With r²SCAN, we obtain for Ti4Ir3RhSb4 (P-43m) a V/N of 19.2 Å³/atom.
Calculations on BaNiSn3 (I4mm) (+2% biaxial strain in the (001) plane) with SG4 yield a V/N of 25.3 Å³/atom.
Calculations on Ba4AuGa (P4/mmm) with r2SCAN+SOC yield a V/N of 43.4 Å³/atom.
Calculations on tetragonal germania (-2% uniaxial strain along [110]) with r2SCAN+D3(BJ) yield a V/N of 9.1 Å³/atom. In the lab, unstrained GeO2 (P42/mnm) shows a volume of 9.20 Å³/atom (diffraction).
With vdW-DF3-opt2, we obtain for sylvanite AuAgTe4 a V/N of 28.0 Å³/atom. In experiments on AuAgTe4 (P2/c), the volume is 27.81 Å³/atom (diffraction).
Calculations on SrMgPd2Zn2 (P-3m1) with r2SCAN+SOC yield a V/N of 20.1 Å³/atom.
With PBEsol, we obtain for MgTl2SiSe4 (I-42m) a V/N of 25.6 Å³/atom.
Calculations on MgPb5SSe5 (P2/m) (+1.5% biaxial strain in the (001) plane) with PBEsol yield a V/N of 27.0 Å³/atom.
With HISS, we obtain for Rh3AsP (I212121) (+0.8% biaxial strain in the (100) plane) a V/N of 14.2 Å³/atom.
Calculations on YFCl2 (C2/c) with PET-MAD-S 1.6 (machine-learned potential) yield a V/N of 20.5 Å³/atom.
Calculations on ZrMoN2 (P312) with HSE06 yield a V/N of 10.9 Å³/atom.
Calculations on Y2Zn2AsSbO2 (P4mm) with PET-MAD-S 1.6 (machine-learned potential) yield a V/N of 18.4 Å³/atom.
Calculations on CeCoSiGe2 (I4mm) with SevenNet-l3i5 (machine-learned potential) yield a V/N of 17.7 Å³/atom.
With r2SCAN+SOC, we obtain for RuAl5 (P-3m1) a V/N of 15.4 Å³/atom.
With PBEsol, we obtain for Be2Zn2S3Se (Pm) a V/N of 17.3 Å³/atom.
With vdW-DF2, we obtain for Ta5W2 (R-3m) a V/N of 18.6 Å³/atom.